compound	symmetry	case	theory	remark	calculated smallest direct gap [eV]	lab value
CsGeBiBr6(11-20)	P312, trigonal	10.9 Å thick layer	HSE12s	-	3.528	-
Sn2CaTe3(10-10)	P-3m1, trigonal	11.6 Å thick layer	HSE06	-	1.010	-
CeH2P2O6	P-3m1	sheet, 2 layers	HSE06+D3	-	3.439	-
TaZr2SiC4(11-20)	P3m1, trigonal	6.8 Å thick layer	HSE06	-	0.463	-
Ti2ZrSiO8(010)	Cmmm, orthorhombic	9.7 Å thick layer	HSE06	-	2.777	-
SnS	I4/m	(100) surface, 5.5 Å film	PBEsol	-	1.220	bulk SnS (alpha-SnS, orthorhombic Pnma): smallest direct gap 1.39 eV (single crystal, 27 K, spectroscopic ellipsometry)
Ga5NP4	Imm2, orthorhombic	-	HSE06@PBE	-	1.106	-
HfSnGe2O8	Cmmm	(100) surface, 9.7 Å film	r2SCAN	-	1.376	-
AlIn4As3Sb2(11-20)	R3m, rhombohedral	8.7 Å thick layer	HSE06	-	1.482	-
GaInTe3	Cc, monoclinic	-	PBEsol	-	0.628	-
CuGa2AsTe2	I-4m2	(100) surface, 8.3 Å film	HSE06	-	0.701	-
half-Heusler BiNiSc(110)	F-43m, cubic	8.7 Å thick layer	PBEsol	doubtful: the gap is so narrow that the bands may be crossed or inverted	0.044	-
Cs2LaAgI6	-	(10-10) film, about 7 Å thick, with Br for the outermost I	HSE06	-	3.757	-
RhBiBr6	C2, monoclinic	2D sheet, 3-layer slab	HSE06+D3	-	2.677	-
ZrGe2O6(10-11)	P-31m, trigonal	12.4 Å thick layer	HSE06	-	5.093	-
GeBiTe3	P-31m, trigonal	2D sheet, 4-layer slab	r2SCAN+D3(BJ)-ATM	-	0.831	-
Li2O	Fm-3m, cubic	-	GW (G₀W₀@PBE)	-	7.650	-
NaO4I(001)	C2/c, monoclinic	5.9 Å thick layer	HSE06	-	4.364	-
LaYCu2O4	P-3m1	-	PBEsol	-	2.524	-
CoAsTe(001)	P213, cubic	5.9 Å thick layer	HSE06	-	1.190	-
Ti2ScKO6(001)	C2/c, monoclinic	8.8 Å thick layer	HSE06	-	5.043	-
Y3LaS6(010)	P21/m, monoclinic	4.0 Å thick layer	HSE06	-	3.709	-
Au2Cs3Br	P4/mmm, tetragonal	-	HSE06	-	2.688	-
Zn2OS(110)	I-42d, tetragonal	8.7 Å thick layer	HSE06	-	2.885	-
SnNb4Se8(001)	F-43m, cubic	10.5 Å thick layer	HSE06	-	0.670	-
ZrTl4Te4	C2/m, monoclinic	-	HISS+SOC	-	0.946	-
Bi2BaO6	P-31m, trigonal	-	r2SCAN+rVV10	-	1.984	band gap 1.93 eV (PbSb2O6 type)
Ga2In3P2Sb3(11-20)	R3m, rhombohedral	6.5 Å thick layer	r2SCAN+D4	-	0.660	-
TiRb2Br4I2(010)	C2/m, monoclinic	7.5 Å thick layer	N12-SX	-	2.478	-
Bi2RbBr7(110)	P-1, triclinic	12.7 Å thick layer	HSE06	-	3.182	-
BiHgAs	-	(11-20)-cut slab, ~8 Å thick, outermost Hg replaced by Zn	PBEsol	-	0.546	-
AlGaN2(100)	Pca21, orthorhombic	5.4 Å thick layer	r2SCAN	-	2.814	-